{"formula": "InBi", "sg": "P4/nmm, #129", "case": "ε_[110] = -1%, uniaxial", "xc": "DFT-PBEsol", "remark": "doubtful: it relaxed to a cell whose proportions differ from the given one's by over 8%", "mean atomic volume [Å3/atom]": 29.1, "experimental value": "unstrained InBi (P4/nmm): volume = 29.88 Å³/atom (diffraction)"}